Calculated properties

Q: What does GGA-PBEsol give for Pb4SnS2Te3 [No. 166]?
A: The volume is 30 Å³ per atom.

Task: estimate the GGA-PBE result for an Ir2Ni(0001) slab [No. 164] (t_film = 12.8 Å).
Answer: density of states within about 0.2 eV of the Fermi level 1.457 states/eV per atom, spin polarisation near the Fermi level -12.13 % and largest spin moment on one atom 0.469 μB

Q: What does TPSS give for Ba2SrZr2SnO9 [No. 65] (remark: doubtful: it includes the strain energy of another functional's geometry)?
A: The energy of mixing from Ba3Zr2SnO9 and Sr3Zr2SnO9 in the Cmmm structure is -0.034 meV/atom.

Q: What does HSE06@PBE give for the (100) surface of Cd2MgSe3 [I-4m2] (4.3 Å film)?
A: The calculated band gap is 3.0 eV.

Q: What does GGA-PBEsol give for the (010) surface of CoNi2Al3 [P21/m] (8.0 Å film)?
A: The mean distance to the nearest neighbour is 2.413 Å, the distance between the film's outermost nuclei is 6.267 Å and the shortest distance between two atoms is 2.364 Å.

Task: estimate the GGA-PBE result for Se substituting for Cl in K2PtCl4 [P4/mmm] (1 in 16).
Answer: net spin moment of the cell 1 μB and largest spin moment on one atom 0.269 μB

Q: What does GGA-PBEsol give for a film, in (110) orientation, of NiAl (t ≈ 14 Å, outermost Al atoms replaced with Ti)?
A: The work function is 4.2 eV.

Task: estimate the GGA-PBEsol result for LaRu2P2 [I4/mmm].
Answer: volume 17 Å³ per atom

Task: estimate the r²SCAN+D3(BJ)-ATM result for Ga4TeSe2S [No. 8].
Answer: calculated band gap 1.3 eV

Q: What does r2SCAN meta-GGA give for an ordered In0.5Al0.5N(11-20) slab [No. 156] (t_film = 5.0 Å)?
A: The ionization potential is 5.3 eV.

Task: estimate the MACE-MPA-0 (machine-learned potential) result for ScNbSi2 [No. 26].
Answer: bulk modulus 153 GPa

Q: What does LDA+U give for a sheet of Cr2F3Cl3 [R3] (2 layers)?
A: The net magnetic moment is 0.8 μB per atom.

Q: What does GGA-PBEsol give for RuCuAl3 [I4mm] (remark: doubtful)?
A: The density of states within about 0.4 eV of the Fermi level is 0.296 states/eV per atom.

Task: estimate the PBE+D3(BJ) result for a sheet of HfSeTe [P3m1] (3 layers).
Answer: cleavage energy 0.5 J/m²

Q: What does GGA-PBE give for a CoCu(11-20) slab [No. 187] (t_film = 4.9 Å)?
A: The net magnetic moment is 0.8 μB per atom.

Q: What does DFT-LDA give for a neutral H vacancy (site 1 of 2) in NaH6TeO6F [No. 146] (supercell size: 30 atoms)?
A: The calculated gap between filled and empty levels is 0.412 eV.

Q: What does optB88-vdW give for a B1 InN(001) slab (t_film = 9.3 Å)?
A: The surface energy is 1.0 J/m².

As measured, GaTe (C2/m) has a volume of 29.94 Å³/atom (diffraction).
Q: What does DFT-LDA give for β-GaTe?
A: The volume is 29 Å³ per atom.

Task: estimate the r2SCAN meta-GGA result for MnNi2Pd3Ge3 [Amm2] (remark: doubtful: it includes the strain energy of another functional's geometry).
Answer: energy of mixing from MnPdGe and NiPdGe in the P-62m structure -3.196 meV/atom

Q: What does DFT-LDA give for an ordered In0.5Ga0.5N(11-20) slab [No. 156] (t_film = 8.4 Å)?
A: The electron affinity is 5.0 eV.

Experiment gives MgAl2O4 (Fd-3m) an electronic permittivity of 2.77 (300 K, infrared reflectance) and a refractive index of 1.72 (cubic spinel, ceramic).
Task: estimate the GGA-PBEsol result for MgAl2O4 spinel [Fd-3m].
Answer: mean electronic relative permittivity 3.084, long-wavelength refractive index (mean over directions) 1.756 and birefringence (extraordinary less ordinary index) 0.000

Q: What does GGA-PBEsol give for Hg4TiGeSe8 [C2]?
A: The volume is 26 Å³ per atom.

Task: estimate the r2SCAN meta-GGA result for a Ga-on-Ag substitution (9-fold site) in MgYAg [No. 157] (sublattice concentration 1/9).
Answer: density of states within about 0.4 eV of the Fermi level 0.755 states/eV per atom

Task: estimate the rev-vdW-DF2 result for a neutral Te vacancy (next to 3 Nb) in MoNbTe4 [P-6m2] (24-atom cell).
Answer: density of states within about 0.4 eV of the Fermi level 0.287 states/eV per atom